Calculated properties

Formula; Symmetry; Case; Theory; Calculated bandgap energy [eV]; lab value
tetragonal ThIr3P; I4mm; -; GGA-PBEsol; 0.00; -
trigonal Cs2AgGaF6; P-3m1; -; HSE; 4.92; -
monoclinic KBr2Cl; C2/m; -; HSE; 2.90; -
β-Li3VO4; -; -; r²SCAN+rVV10; 4.45; optical gap = 3.87 eV (single crystal, UV-visible transmission edge)
orthorhombic SrPbBrCl3; Pmn2_1; -; HSE; 4.40; -
hexagonal BaHgSn; P6_3/mmc; -; HSE; 0.00; -
monoclinic Mg2Zn3Si4P9; C2; -; r²SCAN; 0.00; -
Sr2Sb2O2Se3; C2/c; -; HSE; 1.65; Sr2Sb2O2Se3 (P21/c): band gap = 1.72 eV (powder, diffuse reflectance)
orthorhombic SiH2; Pnma; -; evGW0; 4.82; -
orthorhombic LiLaCdSb2; Cmc2_1; -; r²SCAN+rVV10; 0.12; -
triclinic Yb2PdAg2Zn4; P1; -; r²SCAN; 0.00; -
beta-PbO; Pbcm; -; r²SCAN; 2.55; band gap = 2.8 eV (massicot)
orthorhombic LiBaBr3; Ama2; -; HSE; 5.18; -
orthorhombic ordered ScHf1.5Ti3.5N6; Cmmm; -; r²SCAN; 0.00; -
rhombohedral ZrSnF6; R-3; -; HSE; 5.61; -
chalcopyrite MgSnP2; -; start: r²SCAN; GW (G₀W₀@r²SCAN); 2.31; -